| Crystal | Space group | System | Functional | Remark | Result | lab value |
|---|---|---|---|---|---|---|
| Fe1 S3 Sc1 | Pm-3m | - | AM05 | doubtful | magnetization M 0.5 Bohr magnetons per atom | - |
| MgHgSeTe | Pmm2 | - | PET-OMat-S (machine-learned potential) | without LO-TO splitting | ω_max(Γ) 258 cm^-1 | - |
| Fe2 Mn2 O9 Sb2 | P21/c | - | r²SCAN | - | magnetization M 0.0 Bohr magnetons per atom | - |
| ordered Mg0.5Zn0.5O | R3m | at 12 GPa | HSE06@PBE | - | calculated minimum direct band gap 3.633 eV | Mg0.5Zn0.5O (alloy, P63mc): band gap 4.5 eV (film) |
| δ′-niobium nitride | - | - | PBEsol | doubtful | average Fermi velocity 4.613 10⁵ m/s | - |
| K2S3 | Cmc21 | - | PBE | - | directional harmonic mean hole mass ⟨1/mh*⟩⁻¹ 2.517 m_0 | - |
| C1 Pb1 Sn1 V1 | Pmm2 | at 10 GPa | PBEsol | - | DOS near EF (about ±0.2 eV) 0.567 states/eV per atom | - |
| tin dioxide | P63/mmc | - | PBEsol | - | atomic volume 29 Å^3/atom | SnO2 (P42/mnm): volume 11.91 Å³/atom (diffraction) |